DFT results

Crystal; Space group; Case; Functional; Remark; Result; expt.
Fe1 Mn1 O3; C2; -; r2SCAN+U; -; calculated smallest valence-to-conduction band separation at the same k-point 1.24 eV; -
Mn3CuSi4; R3; -; r²SCAN; -; "site magnetic moment (max.) 1.51 μ_B; magnetic polarization J 0.52 T; absolute spin polarisation at the Fermi level 31 %; ferromagnetic stabilization energy relative to the lowest competing magnetic order 25 meV per magnetic atom"; -
Co6 Ge6 Yb1; P6/mmm; -; r²SCAN; the magnetic order is undecided; "site magnetic moment (max.) 0.67 μ_B; magnetic polarization J 0.03 T; absolute spin polarisation at the Fermi level 48 %; ferromagnetic stabilization energy relative to the lowest competing magnetic order -2 meV per magnetic atom"; -
Mg1 O7 Re1 V1; P21; -; r²SCAN; -; ΔEf -2.22 eV atom⁻¹; -
BiThTaO6; Pc; no spin; r²SCAN; -; calculated electronic band gap 3.81 eV; -
SiHCl3; P63; -; G0W0 from r2SCAN, before the exciton; -; calculated Eg (G0W0, no excitonic correction) 9.73 eV; -
CeNi2Cu2Al; Cmmm; -; r²SCAN; the magnetic order is undecided; net magnetization 0.00 μ_B/atom; -
Cr3 Li3 Mg2 O8; F222; -; PBEsol; -; "site magnetic moment (max.) 2.26 μ_B; magnetic polarization J 0.00 T; ferromagnetic stabilization energy relative to the lowest competing magnetic order -90 meV per magnetic atom"; -
half-Heusler lanthanum platinum bismuthide; F-43m; -; r2SCAN+rVV10; -; ΔEf -1.15 eV atom⁻¹; -
KAlSiS4; I-4; -; PBE; -; "density ρ 2.05 g/cm3; decomposition energy ΔEd (compound minus competing phases) 6 meV atom⁻¹; cohesive energy per atom 4.02 eV atom⁻¹"; -
strontium bromide iodide; Pnma; -; HSE06; -; calculated smallest valence-to-conduction band separation at the same k-point 4.54 eV; optical gap = 5.7 eV (78 K)
SrCuVS3; Cmcm; -; r²SCAN; the magnetic order is undecided; "site magnetic moment (max.) 1.88 μ_B; magnetic polarization J 0.21 T; ferromagnetic stabilization energy relative to the lowest competing magnetic order 2 meV per magnetic atom"; -
Cl4 Cs1 Li3; P-62c; -; r²SCAN; -; volume 29.6 Å3/atom; -
Mn2 Nb1 Sb3; P63/mcm; -; r²SCAN; -; "site magnetic moment (max.) 3.91 μ_B; magnetic polarization J 0.71 T; absolute spin polarisation at the Fermi level 10 %; ferromagnetic stabilization energy relative to the lowest competing magnetic order 33 meV per magnetic atom"; -
YPaSe4; P2/m; -; r2SCAN+rVV10; -; ΔEf -1.77 eV atom⁻¹; -
B1 I1 N1; Aem2; -; rev-vdW-DF2; -; "density ρ 4.18 g/cm3; decomposition energy ΔEd (compound minus competing phases) 13 meV atom⁻¹"; -
Cu1 Te3 Ti1 Tl1; P21/m; -; r2SCAN+rVV10; -; "density ρ 7.16 g/cm3; decomposition energy ΔEd (compound minus competing phases) -2 meV atom⁻¹; cohesive energy per atom 3.70 eV atom⁻¹"; -
F2 Hg4 O1; I-42d; -; r2SCAN+rVV10; -; net magnetization 0.00 μ_B/atom; -
Cu1 Pt1 Sc1; P-62m; -; r²SCAN; -; volume 16.6 Å3/atom; -
Be1 Cu2 Os3 Sc3; C2/m; -; r²SCAN; -; net magnetization 0.00 μ_B/atom; -
C1 Mg1 Ti2; P63/mmc; -; r²SCAN; -; ΔEf -0.54 eV atom⁻¹; -
Ga1 Hf1 Li1 Pd1; F-43m; -; HSE06; -; volume 15.4 Å3/atom; -
Hg2O; C2/c; -; r2SCAN+rVV10; -; "density ρ 12.36 g/cm3; cohesive energy per atom 1.74 eV atom⁻¹"; -
Cu1 O1 Rb1; Cmcm; -; HSE06; -; calculated electronic band gap 2.42 eV; -